DFT results

Within vdW-DF-C09, CaCuAlSb₂ [P3m1, no. 156] (+0.75% biaxial strain in the (0001) plane) is found to have a volume per atom of 26 Å³ per atom. Pb₂CGe [Cm, no. 8] was studied in PET-MAD-S 1.6 (machine-learned potential), where its volume per atom equals 24 Å³ per atom. Ba₂TiSnO₆ [P4/mmm, no. 123] was studied in PBEsol, where its volume per atom equals 13 Å³ per atom. ordered Cd₀.₅Hg₀.₅S [P3m1, no. 156] (+2% uniaxial strain along [0001]) was studied in PBEsol, where its volume per atom equals 25 Å³ per atom. Within LDA, ordered In₀.₄Ga₀.₆N [R3m, no. 160] is found to have a volume per atom of 13 Å³ per atom. WMoCo2 [Cmmm] was studied in AM05, where its volume per atom equals 13 Å³ per atom. Within r2SCAN, ordered Ga₀.₅Al₀.₅Sb [R3m, no. 160] is found to have a volume per atom of 29 Å³ per atom. Within MACE-MPA-0 (machine-learned potential), rutile TiO2 [P42/mnm] (at 7.5 GPa) is found to have a volume per atom of 10 Å³ per atom. Experimentally, TiO2 (P42/mnm) at ambient pressure has a volume of 10.41 Å³/atom (diffraction).